DFT results

PBE gives rock-salt ScN in Fm-3m an atomic volume of 11.5 A^3/atom. When it is measured, the volume is 10.94 Å³/atom (diffraction).

r2SCAN gives Lu2InGaO6 in No. 146 (remark: doubtful: it includes the strain energy of another functional's geometry) an enthalpy of formation of -2.85 eV/atom.

PBE+D3(BJ) predicts that LaVTe4 in P2/m has an enthalpy of formation of -0.58 eV/atom.

CHGNet 0.3.0 (machine-learned potential) gives ScInO3 in P63/mmc (+3% biaxial strain in the (10-10) plane) an atomic volume of 13.6 A^3/atom.

PBE+D3 gives Au5Bi in No. 155 (ε_[1-100] = -0.8%, uniaxial) an atomic volume of 19.6 A^3/atom.

LDA predicts that La3GdO6 in No. 156 has a unit cell dimension a of 3.837 Å, a lattice constant c of 11.79 Å, a density of 7.399 g/cm^3 and a nearest-neighbor distance averaged over all atoms of 2.357 Å.

LDA predicts that Zr3HfO8 in No. 123 (remark: doubtful) has a directional harmonic mean hole mass ⟨1/m_h*⟩⁻¹ of 0.711 m₀.

PBEsol predicts that NbMoO5 in No. 38 has a net magnetic moment μ of 0.09 Bohr magnetons per atom.

LDA gives HfNF in No. 216 (ε_[111] = -1.2%, uniaxial) a strain energy of 0.896 meV atom⁻¹ and a uniaxial normal stress (compression negative) of -2.079 GPa.

GLLB-SC predicts that a sheet of In4TeSeS2 (+2% uniaxial strain in its plane, at right angles to a shortest lattice vector) has a CBM effective mass of 0.23 m₀.

PBEsol+D3 predicts that Al4Se3S in No. 8 has a theoretical direct gap E_g,dir of 1.432 eV.

r2SCAN predicts that a freestanding sheet of Sn2PtS4Se2 (in-plane strain: +0.8%, biaxial) has a theoretical bandgap energy of 1.77 eV.

PBEsol gives HfZr2CrF12 in R-3m (+3.6% biaxial strain in the (0001) plane, other dimensions held) an electronic density of states near the Fermi level (within about 0.4 eV) of 0.596 states/eV per atom, a max. atomic spin moment m_s of 4.158 Bohr magnetons, a strain energy of 16.00 meV atom⁻¹ and an average in-plane normal stress (+ tensile, − compressive) of 3.571 GPa.

PW91 predicts that ScInN2 in P3m1 has a theoretical bandgap energy of 1.47 eV.

PBEsol predicts that InGaO3 in No. 221 has an enthalpy of formation of -1.12 eV/atom.

PBE gives H4CoO2BrCl in No. 8 (without spin polarization) a unit cell dimension a of 7.824 Å, a lattice constant c of 3.598 Å, a density of 3.022 g/cm^3 and a nearest-neighbor distance averaged over all atoms of 1.400 Å.

optB88-vdW gives Ga4SeTe5 in No. 166 an atomic volume of 27.5 A^3/atom.

PBE gives PtAgIr3 in R3m an enthalpy of formation of 0.18 eV/atom.

PBEsol gives a freestanding sheet of TaWS2Te2 a theoretical bandgap energy of 0.00 eV.

SCAN predicts that ZrTiN2 in No. 187 has an electronic density of states near the Fermi level (within about 0.2 eV) of 0.276 states/eV per atom.

PBEsol predicts that RbAgF3 in Pm-3m (+1% uniaxial strain along [111], other dimensions held) has a theoretical bandgap energy of 0.00 eV.

PBEsol predicts that BiPO4 in No. 65 has an atomic volume of 11.6 A^3/atom. In experiments on BiPO4 (P21/m), the volume is 13.44 Å³/atom (diffraction).

PBE predicts that In6SbAs5 in P3m1 (-1% uniaxial strain along [0001]) has a strain energy of 0.801 meV atom⁻¹ and a uniaxial normal stress (compression negative) of -0.795 GPa.

PET-MAD-S 1.6 (machine-learned potential) predicts that AsGa4AlN6 in No. 156 has an enthalpy of formation of -0.50 eV/atom.

PBEsol gives HgZnSSe in No. 156 a bulk modulus B of 62 GPa.

PET-OMAD-S (machine-learned potential) predicts that V4InC3 in No. 194 (remark: without LO-TO splitting) has a top zone-centre optical mode of 685 1/cm.

r2SCAN+rVV10 gives Si2CO2 in I-4m2 an atomic volume of 10.5 A^3/atom.

MACE-MPA-0 (machine-learned potential) gives ZrNbWC3 in No. 156 (remark: without LO-TO splitting) a top zone-centre optical mode of 588 1/cm.

RPBE gives Ni3GeSi2 in No. 25 an electronic density of states near the Fermi level (within about 0.4 eV) of 0.303 states/eV per atom.

PBEsol gives YSc4N5 in R-3m a unit cell dimension a of 3.219 Å, a lattice constant c of 39.42 Å, a density of 4.771 g/cm^3, a nearest-neighbor distance averaged over all atoms of 2.267 Å, a shortest bond length from Y to its first coordination sphere of 2.355 Å and a longest Y–neighbour distance in the first coordination sphere of 2.355 Å.

PBE predicts that HfTiZr2O8 in I-42m has a static k value of 38.2.

PBEsol gives InFeNP in No. 25 (-3% (001) biaxial strain) (remark: doubtful) a shortest bond length from Fe to its first coordination sphere of 1.800 Å and a longest Fe–neighbour distance in the first coordination sphere of 1.800 Å.